formula	space group	case	theory	remark	mean atomic volume [Å3/atom]	experiment
AgLiO	I4/mmm, tetragonal	I-4m2 starting geometry	DFT-r2SCAN	-	13.2	-
A15 Nb3Pt	Pm-3n	at 8 GPa	WC	-	16.4	Nb3Pt (Pm-3n) at ambient pressure: volume 16.96 Å³/atom (diffraction)
ordered AlP0.25Sb0.75	Pmm2, orthorhombic	-	DFT-r2SCAN	-	27.0	-
NaBa3Ru2O9	P63/mmc	-	MACE-MPA-0 (machine-learned potential)	not the ground state	15.1	volume 14.40 Å³/atom (293 K, diffraction)
Hf2SrBaO6	Pmm2, orthorhombic	-	DFT-PBE	-	14.6	-
GaLuO3	C2/m, monoclinic	-	SevenNet-l3i5 (machine-learned potential)	-	12.3	-
α-TeO2	P41212	+3% biaxial strain in the (100) plane	PET-OMAD-S (machine-learned potential)	-	14.8	unstrained TeO2 (P41212): volume 14.66 Å³/atom (diffraction)
In2GaAlS6	R3	-	PBE+D3(BJ)	-	19.8	-